First-principles data

At the HSE06 level, intermetallic TaNb2Cr4Mo (Pmmm) shows a cell volume per atom of 14.3 Å^3/atom.
According to PBEsol, lanthanum yttrium aluminum oxide (LaYAl2O6) (Imm2) (uniaxial strain ∥ [100]: +0.8%) has a calculated band-gap energy of 4.07 eV.
At the HSE06 level, intermetallic YTiVIr2 (I-4m2) shows a density of states within about 0.2 eV of the Fermi energy of 0.496 states/eV per atom, a G_Hill of 55.67 GPa, a Young's modulus (Voigt–Reuss–Hill average) of 151.0 GPa, an elastic tensor component C11 of 250.8 GPa, an elastic tensor component C12 of 133.4 GPa and an elastic tensor component C13 of 137.0 GPa.
In the lab, SnO2 (P42/mnm) shows a formation enthalpy of -580.9 kJ/mol (298 K, Barin thermochemical tables). According to RPA@r²SCAN, tin oxide (SnO2) (Fd-3m) has a ΔH_f of -1.66 eV per atom.